Calculated properties

[CAM-B3LYP] monoclinic Hf2S3Se [Pm], ε_biax = -1.5% in the (100) plane: calculated min. direct gap = 4.141 eV
[r2SCAN+D3(BJ)] α-quartz SiO2 [P3221]: calculated min. direct gap = 6.946 eV [observed: SiO2 (P42/mnm): optical gap 8.75 eV (single crystal, 290 K, optical absorption threshold)]
[DFT (LDA)] SrMg2H6 [P-31m], -1.5% biaxial strain in the (11-20) plane: frequency of the lowest Γ-point optical mode (negative values denote imaginary frequencies) = -78.79 cm^-1
[BLYP] FeNi2Te4 [C2/m], +3% biaxial strain in the (001) plane: calculated band gap = 0.00 eV
[r2SCAN+rVV10] NbTiGe [I4/mmm]: electronic density of states near the Fermi level (within about 0.2 eV) = 0.576 states/eV per atom
[DFT (PBEsol)] monoclinic Sr3CaCl4Br4 [Cm]: mean high-frequency relative permittivity = 3.122, directionally averaged long-wavelength refractive index = 1.767
[DFT (r2SCAN)] orthorhombic Ta2AsP [Pmc21], using the Mo2AsP cell parameters: electronic density of states near the Fermi level (within about 0.2 eV) = 0.269 states/eV per atom
[r2SCAN+SOC] orthorhombic Ta2NbWAg2 [Cmmm]: V/N = 17.5 Å³ per atom